Simulation summary

According to r2SCAN, EuCuOSe in P4/nmm has an E_f of -1.85 eV per atom.
According to r2SCAN, the random-alloy phase of Fe₀.₂₅Co₀.₇₅B in Pnma, #62 has an E_f of -0.25 eV per atom.
According to r2SCAN, the random-alloy phase of Mg₀.₅Y₀.₅B₂ in P6/mmm, #191 has an E_f of -0.38 eV per atom.
According to r²SCAN+U, the random-alloy phase of NiMo₀.₈₇₅W₀.₁₂₅O₄ in P2/c, #13 has an E_f of -1.77 eV per atom.
At the r²SCAN+rVV10 level, orthorhombic germanium monosulfide shows an E_f of -0.28 eV per atom. As measured, it has a formation enthalpy of -17 kcal/mol (298 K).
At the r²SCAN+rVV10 level, ErTeI in Pmmn, #59 shows an E_f of -1.62 eV per atom.
At the r2SCAN level, stannite Cu2ZnGeSe4 in I-42m shows an E_f of -0.43 eV per atom.
At the r2SCAN level, a random alloy of Zn0.375Mg0.625GeAs2 in I-42d shows an E_f of -0.30 eV per atom.
According to r2SCAN, the random-alloy phase of Nb₃Si₀.₅B₁.₅ in P4/mbm, #127 has an E_f of -0.68 eV per atom.
At the r²SCAN+rVV10 level, Ca₂FeCoB₂ in P4̄m2, #115 shows an E_f of -0.20 eV per atom.
At the r²SCAN+U+rVV10 level, MnSnBr₄ in C2/m, #12 shows an E_f of -1.00 eV per atom.
According to r2SCAN, BiFeO4 in I41md has an E_f of -1.18 eV per atom.
At the r²SCAN+U level, NiAu₂F₈ in P2₁/c, #14 shows an E_f of -1.51 eV per atom.
At the r2SCAN level, a random alloy of IrAl0.5Y0.5 in Pm-3m shows an E_f of -0.78 eV per atom.
At the r²SCAN+rVV10 level, Sc3GaTe6 in Cmc21 shows an E_f of -1.07 eV per atom.
At the r2SCAN level, YCuAgIn in F4̄3m, #216 shows an E_f of -0.36 eV per atom.
At the r²SCAN+U level, the random-alloy phase of Ta₂V₀.₂₅Co₀.₇₅O₆ in P4₂/mnm, #136 shows an E_f of -2.87 eV per atom.
At the r2SCAN level, the random-alloy phase of CuGa₀.₁₂₅Al₀.₈₇₅S₂ in I4̄2d, #122 shows an E_f of -0.94 eV per atom.
At the r2SCAN level, the random-alloy phase of Ca₀.₅La₀.₅Mg₂Ni₉ in R3̄m, #166 shows an E_f of -0.16 eV per atom.
According to r²SCAN+U+rVV10, CoMn2O6 in P-31m has an E_f of -1.44 eV per atom.
According to r²SCAN+rVV10, C6H8BaN6O8 in P-1 has an E_f of -0.97 eV per atom.
At the r²SCAN+rVV10 level, AuGaI₂Br₂ in P1, #1 shows an E_f of -0.47 eV per atom.
At the r2SCAN level, the random-alloy phase of AgAs₀.₂₅In₀.₇₅Se₂ in R3̄m, #166 shows an E_f of -0.38 eV per atom.
At the r²SCAN+rVV10 level, Sr₆AgN in C2/m, #12 shows an E_f of -0.27 eV per atom.
According to r²SCAN+rVV10, the random-alloy phase of Sn₀.₃₅₉W₀.₆₄₁S₂ in R3m, #160 (remark: The semilocal gap was 0.05 eV narrower at other k-points than at the end members' valleys, so the gap is too wide by about that) has an E_f of -0.49 eV per atom.
At the r2SCAN level, Ti2Co2Ir2GaAl in P-4m2 shows an E_f of -0.81 eV per atom.
According to r2SCAN, a random alloy of Hf2.25Ti0.75Ni20B6 in Fm-3m has an E_f of -0.44 eV per atom.
According to r2SCAN, MgZnO2 in P3m1 has an E_f of -2.25 eV per atom.
At the r2SCAN level, Y4HfN5 in I4 shows an E_f of -1.97 eV per atom.
According to r2SCAN, α-aluminium fluoride has an E_f of -3.87 eV per atom. In the lab, it shows a formation enthalpy of -1510 kJ/mol (298 K, Kubaschewski thermochemical tables).
According to r²SCAN+rVV10, Sb₂OSe₂ in C2/m, #12 has an E_f of -0.67 eV per atom.
At the r2SCAN level, stannite CuZn₂InSe₄ shows an E_f of -0.70 eV per atom.